DFT results

PBE run on ordered Ga0.5Al0.5N (P3m1), uniaxially strained by +2% along [1-100] finished: mh* (harmonic average over directions) = 0.605 mₑ, strain energy Es = 4.044 meV atom⁻¹, uniaxial stress (+ tensile, − compressive) = 5.915 GPa
PBEsol run on chalcopyrite AgGaSe2 (I-42d), +1.5% biaxial strain in the (001) plane finished: perpendicular strain ε⊥ along the (001) normal = -2.246 %
r²SCAN run on Si5C3 (Cm) finished: V/N = 12.7 Å³ per atom
revTPSS run on defect chalcopyrite cadmium gallium selenide, -0.5% (001) biaxial strain finished: mh* (harmonic average over directions) = 0.322 mₑ
WC run on ordered Ta0.5Nb0.5P (Imm2), under +4.5% shear between [010] and [100] finished: strain energy Es = 19.97 meV atom⁻¹, tangential stress = 9.061 GPa
PBE run on Co3BGe (I4/mcm) finished: magnetic moment per atom = 0.00 Bohr magnetons per atom
LDA run on paraelectric lithium niobate finished: V/N = 10.4 Å³ per atom; vs experimental value: volume 10.29 Å³/atom (diffraction)
MACE-MPA-0 (machine-learned potential) run on RbSn2As3O12 (R-3) finished: single-crystal elastic constant C44 = 45.43 GPa, isotropic Poisson ratio (VRH) = 0.199, isotropic aggregate VP = 4.646 km s⁻¹, vt (polycrystal) = 2.848 km s⁻¹, Debye temperature ΘD from the average sound velocity = 375.7 K